At the PET-OMat-S (machine-learned potential) level, ZrRuSe [No. 216] shows an aggregate compressional wave velocity V_P of 5.584 km/s, a transverse wave speed c_T in a polycrystalline solid of 3.102 km/s and a Debye temperature Θ_D from the average sound velocity of 386.2 K.

At the DFT (PBEsol) level, Sn₄C₃Ge [No. 121] (remark: without LO-TO splitting) shows a top zone-centre optical mode of 574 cm⁻¹.

According to DFT-LDA, wurtzite MgTe [No. 186] (remark: doubtful: it includes the strain energy of another functional's geometry) has a relative energy vs. the sphalerite-type polymorph of 1.08 meV per atom.

At the EAM (force field) level, ZrPd [No. 129] (remark: doubtful: it relaxed to a cell whose proportions differ from the given one's by over 8%) shows a Hill shear modulus of 27.48 GPa, an E_VRH of 77.44 GPa, an elastic constant C11 of 147.0 GPa, an elastic constant C12 of 135.4 GPa, an elastic constant C13 of 139.3 GPa and an elastic constant C33 of 159.6 GPa.

At the TM level, Ag2ZnI4 [P-42m] shows an electron band mass of 0.25 mₑ.

At the r2SCAN meta-GGA level, Cu4TiTe4 [I-42m] (+1.5% uniaxial strain along [110]) shows a mean lateral strain ε_lat of -0.370 %.

According to HSE06 hybrid DFT, ScGe₂SbTe₅ [No. 8] has a cell length a of 13.45 Å, a unit cell dimension b of 5.989 Å, a unit-cell parameter c of 9.428 Å, a mass per unit volume of 5.761 g/cm³, a mean nearest-neighbour (NN) spacing of 2.791 Å and an angle between the a and c axes of the conventional cell of 133.9 °.

According to r2SCAN meta-GGA, YAuP [P-6m2] has an in-plane ρλ product of 16.23 10⁻¹⁶ Ω m² and a ρλ figure of merit for c-axis transport of 13.29 10⁻¹⁶ Ω m².

At the MACE-MPA-0 (machine-learned potential) level, LiIrO2 [R-3m] shows an elastic constant C11 of 151.9 GPa, an elastic constant C12 of 136.1 GPa, an elastic constant C13 of 81.42 GPa, an elastic constant C33 of 209.1 GPa and an elastic constant C44 of 29.30 GPa.

At the WC level, ordered AlP₀.₂₅As₀.₇₅ [No. 38] (at 4 GPa) shows an atomic volume of 21.3 A^3/atom.

At the PBEsol+U+D3 level, LiAgSO₄ [No. 82] shows a computed band gap of 2.85 eV.

According to DFT-LDA, TiAu4 [I4/m] has an atomic volume of 16.3 A^3/atom.

At the PET-MAD-S 1.6 (machine-learned potential) level, SnSSe [I41md] shows an average κ_L at room temperature of 4.228 W m⁻¹ K⁻¹, an in-plane (⊥ c) lattice thermal conductivity at room temperature of 4.245 W m⁻¹ K⁻¹, a lattice thermal conductivity in the c direction at room temperature of 4.193 W m⁻¹ K⁻¹ and an average lattice thermal conductivity of the isotopically pure crystal at room temperature of 4.282 W m⁻¹ K⁻¹.

Measurements on unstrained Mo (Im-3m) find a band gap of 0 eV (a metal, no gap). According to HSE06 hybrid DFT, Mo [Im-3m] (-0.8% biaxial strain in the (111) plane) has a computed band gap of 0.00 eV.

According to DFT-LDA, AgIrS₂ [No. 166] has an atomic volume of 16.5 A^3/atom.

Measurements on unstrained As2Se3 (amorphous) find an optical gap of 1.76 eV (Tauc plot). At the r2SCAN+rVV10 level, As2Se3 [C2/m] (+3% uniaxial strain along [100]) shows a computed band gap of 0.74 eV.

At the PET-OMat-S+D3(BJ) (machine-learned potential) level, Te₂As₂S [No. 166] shows a bulk modulus K of 47 GPa.

According to r2SCAN meta-GGA, ScGaAl2N4 [Cmmm] (+1.5% uniaxial strain along [100]) has an E_strain of 2.525 meV per atom and a tension-positive uniaxial stress of 5.643 GPa.

According to DFT (PBEsol), Sr₂RuRhSi₂ [No. 115] (remark: without LO-TO splitting) has a top zone-centre optical mode of 364 cm⁻¹.

According to r2SCAN+SOC, InCdBiBr5Cl [P1] has an electron band mass of 1.05 mₑ.

At the r2SCAN+rVV10 level, AlB₂N₃ [No. 8] (-3% uniaxial strain along [100], other dimensions held) shows a mean nearest-neighbour (NN) spacing of 1.532 Å, a minimum first-shell coordination distance d_min of Al of 1.820 Å and a maximum first-shell bond length around aluminum of 1.884 Å.

At the r2SCAN meta-GGA level, MgCdSTe [No. 156] shows a formation energy of -0.95 eV atom⁻¹.

At the r2SCAN+rVV10 level, Pt₃TeSOSe₃ [No. 8] shows a frequency of the highest optical mode at Γ in the computed cell of 441.9 cm⁻¹ and an alloy formation enthalpy from the Cm parent compounds Pt₃TeS₂Se₃ and Pt₃TeO₂Se₃ of 19.32 meV per atom.

At the PET-OMat-S (machine-learned potential) level, LiYSn₂ [No. 139] shows a formation energy of -0.52 eV atom⁻¹.

At the r2SCAN meta-GGA level, Hf₃TiCN₃ [No. 156] shows an electronic density of states near the Fermi level (within about 0.2 eV) of 0.261 states/eV per atom.

At the DFT (PBEsol) level, Ta₂O₅ [No. 65] (at 3 GPa) shows a lowest q = 0 optical phonon frequency ν_opt (minus sign if imaginary) of 18.46 cm⁻¹.

According to DFT-LDA, MgSnF₆ [No. 225] has an atomic volume of 14.7 A^3/atom.

According to r2SCAN meta-GGA, ordered Ge₀.₂₅Si₀.₇₅ [No. 122] has a lowest q = 0 optical phonon frequency ν_opt (minus sign if imaginary) of 123.2 cm⁻¹.

According to PET-MAD-S 1.6 (machine-learned potential), LiMg2AlSe4 [I-4] has a formation energy of -1.36 eV atom⁻¹.

According to PET-OMat-S (machine-learned potential), stannite Cu₂ZnSiTe₄ (at 3 GPa) has a lowest q = 0 optical phonon frequency ν_opt (minus sign if imaginary) of 47.35 cm⁻¹.

According to r2SCAN+SOC, Zn₂HgPI₃ [No. 6] has an atomic volume of 33.3 A^3/atom.

According to optPBE-vdW, Zr4PtCu [Cmmm] has a formation energy of -0.45 eV atom⁻¹.